Calculated properties

Si₂BGe (C2/m)
functional: LDA (VWN)
remark: doubtful: a label or description may not fit the structure that was computed
density of states within about 0.2 eV of the Fermi energy: 0.436 states/eV per atom

C₆H₆N₂O₄S (Cc), +1.5% [001]/[010] shear strain
functional: revM06
computed smallest valence-to-conduction band gap at the same k-point: 5.726 eV

Na₂AuCoO₄ (Pm), (100) plane strained biaxially by +2%
functional: r2SCANh
largest atomic spin magnetic moment: 1.764 μ_B

NiSi₂P₃ (Cm), ordered Cm structure
functional: GGA-PBEsol
volume: 17.1 A^3/atom

Co₂PtTiGe (Amm2), at 6 gigapascals
functional: PBEsol+DMFT
maximum dynamically screened moment of a d shell in the paramagnetic state: 0.581 μ_B
max. instantaneous d moment: 1.598 μ_B
quasi-particle mass in units of the bare band mass: 1.949

TiBr₂I₂ (Cmmm)
functional: HSEsol
computed VBM–CBM gap: 1.10 eV

A15 Cr3Pt (Pm-3n), +2.25% biaxial strain in the (111) plane
functional: GGA-PBEsol
density of states within about 0.2 eV of the Fermi energy: 1.478 states/eV per atom
strain-induced change in total energy: 10.77 meV atom⁻¹
mean biaxial stress (tension positive): 6.143 GPa

hexagonal InGaO₃
functional: LAK
remark: doubtful: it includes the strain energy of another functional's geometry
ΔHf: -2.12 eV per atom

MgScTi4Ni6 (I4/mmm), -1.6% uniaxial strain along [110]
functional: MACE-MPA-0 (machine-learned potential)
volume: 14.2 A^3/atom

Zr6AgSn (Pm-3)
functional: GGA-PBEsol
lowest q = 0 optical phonon frequency ν_opt (minus sign if imaginary): 101.6 cm⁻¹

PSF3 (Pmn21)
functional: HSE06+D3
volume: 19.9 A^3/atom

CoGaAl₂ (Cmcm)
functional: HSE06
computed VBM–CBM gap: 0.00 eV

W₂Ru₅Cu (Amm2)
functional: HSEsol+SOC
density of states within about 0.2 eV of the Fermi energy: 0.520 states/eV per atom

NpSO₅, 2D form
functional: SOGGA
largest atomic spin magnetic moment: 1.102 μ_B

HfFe4Ag (F-43m)
functional: PBEsol+DMFT
maximum dynamically screened moment of a d shell in the paramagnetic state: 1.507 μ_B
max. instantaneous d moment: 2.239 μ_B
quasi-particle mass in units of the bare band mass: 3.554

SrAlO₃ (Pm-3m)
functional: r2SCAN+SOC
density of states within about 0.2 eV of the Fermi energy: 0.737 states/eV per atom

BaZn₂Si (Cmcm)
functional: HSE06
bulk modulus: 47 GPa

Ba2MgBi2 (Cmc21), -1.6% uniaxial strain along [010]
functional: GGA-PBEsol
directionally averaged hole effective mass (harmonic mean): 0.203 m_e
strain-induced change in total energy: 1.117 meV atom⁻¹
longitudinal stress in uniaxial tension (+) or compression (−): -0.536 GPa

W2RuPd2Si4 (P3m1)
functional: LDA
computed VBM–CBM gap: 0.00 eV

TiP₂O₆F₂ (P-3), at 0.5 gigapascals
functional: HSE06+D3
lattice parameter along the a axis: 5.139 angstrom
lattice parameter c: 6.148 angstrom
density: 2.879 g/cc
mean distance to the closest neighbouring atom: 1.547 angstrom
minimum distance from O to its nearest neighbors: 1.502 angstrom
largest O–ligand distance in the first coordination shell: 1.502 angstrom

C6H4Br2O2S (Pc), -1% biaxial strain in the (001) plane
functional: rVV10
volume: 13.1 A^3/atom

CuBS₂ (P2₁)
functional: GGA-PBEsol
computed VBM–CBM gap: 0.83 eV
experiment: CuBS2 (I-42d): band gap 3.61 eV (powder, UV-Vis diffuse reflectance)

CoNiCu₄Al₄ (Cm)
functional: PET-OMat-S (machine-learned potential)
Hill shear modulus: 51.89 GPa
E_Hill: 136.7 GPa
Poisson's ratio (Voigt–Reuss–Hill average): 0.317
vL (polycrystal): 5.683 km s⁻¹
vt (polycrystal): 2.940 km s⁻¹
θD^el: 413.9 K

Ti₂NbPt₃ (Amm2)
functional: r²SCAN
density of states within about 0.2 eV of the Fermi energy: 0.730 states/eV per atom